Measurements on CoAl (Pm-3m) find a Debye temperature of 630 K (calorimetric, adiabatic low-temperature calorimetry). Calculations on B2 cobalt monoaluminide with DFT-PBEsol yield an elastic Debye temperature of 640.6 K.
With DFT-PBEsol, we obtain for rhombohedral AgSbS₂ (silver antimony disulfide) in R3m, No. 160 an elastic Debye temperature of 202.1 K.
Calculations on SnHfO4 in Cmmm with DFT-PBEsol yield an elastic Debye temperature of 497.8 K.
With DFT (LDA), we obtain for tetragonal LuTaO₄ (lutetium orthotantalate) in I4̄m2, No. 119 an elastic Debye temperature of 332.3 K.
Calculations on orthorhombic BAl₂PAs₂ in Imm2, No. 44 with PET-OMAD-S (machine-learned potential) yield an elastic Debye temperature of 464.2 K.
With PET-MAD-S 1.6 (machine-learned potential), we obtain for monoclinic Sn₅Si₁₁ in Pm, No. 6 an elastic Debye temperature of 358.0 K.
Calculations on Ni5Si3 in Cmmm with DFT-PBE yield an elastic Debye temperature of 483.1 K.
Calculations on tetragonal TiWRu₂ in P4/mmm, No. 123 with DFT-PBEsol yield an elastic Debye temperature of 412.2 K.
With MACE-MPA-0 (machine-learned potential), we obtain for tetragonal Na₂NiO₂ in I4/mmm, No. 139 (remark: doubtful: it relaxed to a cell whose proportions differ from the given one's by over 8%) an elastic Debye temperature of 317.1 K.
With PBE+D3(BJ), we obtain for cubic ZrTe₂ (zirconium(IV) telluride) in Pa3̄, No. 205 an elastic Debye temperature of 190.6 K.
Calculations on PbCaO2 in Pmma with revPBE yield an elastic Debye temperature of 272.3 K.
Calculations on monoclinic CuMnSeTe in Cm, No. 8 with MACE-MPA-0 (machine-learned potential) yield an elastic Debye temperature of 163.3 K.
With DFT-PBEsol, we obtain for orthorhombic TaW₇ in Cmmm, No. 65 an elastic Debye temperature of 361.3 K.
With DFT-PBEsol, we obtain for Na4HgAs2 in R-3m an elastic Debye temperature of 184.6 K.
Calculations on monoclinic SnSi₇Ge₈ in Cm, No. 8 with MACE-MPA-0 (machine-learned potential) yield an elastic Debye temperature of 352.9 K.
With DFT-PBEsol, we obtain for orthorhombic In₃NPAs in Imm2, No. 44 an elastic Debye temperature of 272.6 K.
Calculations on rhombohedral KCu₃O₂ in R3̄m, No. 166 with DFT-PBEsol yield an elastic Debye temperature of 163.0 K.
With vdW-DF-C09, we obtain for orthorhombic Pb₃C₂Ge in Imm2, No. 44 an elastic Debye temperature of 209.2 K.
With DFT-PBEsol, we obtain for rhombohedral Y₂ScInN₄ in R3m, No. 160 an elastic Debye temperature of 583.6 K.
Calculations on AlBNAs in P3m1 with DFT-r2SCAN yield an elastic Debye temperature of 735.4 K.
When Hf (phase not stated) is measured, the Debye temperature is 252 K (mostly from low-temperature calorimetry). Calculations on Hf in Fm-3m with MACE-MPA-0 (machine-learned potential) yield an elastic Debye temperature of 180.4 K.
Measurements on Fe (phase not stated) find a Debye temperature of 470 K (low temperature limit). Calculations on ε-elemental iron with DFT-PBE (remark: doubtful) yield an elastic Debye temperature of 681.0 K.
Measurements on GaN (P63mc) find a Debye temperature of 592 K (calorimetric, T→0 limit from published cryogenic heat capacities). Calculations on GaN (gallium mononitride) with DFT-PBE yield an elastic Debye temperature of 610.7 K.
Calculations on monoclinic Si₃C₂Ge in Cm, No. 8 with PET-MAD-S 1.6 (machine-learned potential) yield an elastic Debye temperature of 692.9 K.
Calculations on orthorhombic Al₄PAs₃ in Pmm2, No. 25 with GFN1-xTB (tight binding) yield an elastic Debye temperature of 352.8 K.
With DFT (LDA), we obtain for trigonal Al₂AsSb in P3m1, No. 156 an elastic Debye temperature of 319.5 K.
Calculations on rhombohedral PbHgTe₂ in R3̄m, No. 166 with DFT-PBE yield an elastic Debye temperature of 122.8 K.
Calculations on monoclinic In₄GaAlAs₆ in Cm, No. 8 with MACE-MPA-0 (machine-learned potential) yield an elastic Debye temperature of 237.9 K.
With DFT-PBEsol, we obtain for trigonal In₂AlP₂As in P3m1, No. 156 an elastic Debye temperature of 316.0 K and a hole mass (harmonic mean over directions) of 0.144 m_e.
Calculations on Ga5AlP5As in Cm with MACE-MPA-0 (machine-learned potential) yield an elastic Debye temperature of 349.8 K.
Calculations on KTlCl2 in P-3m1 with DFT-PBE yield an elastic Debye temperature of 148.9 K.
Measurements on Ni (Fm-3m) find a Debye temperature of 375 K (fcc, mean value). Calculations on Ni in Fm-3m with DFT-r2SCAN yield an elastic Debye temperature of 518.1 K.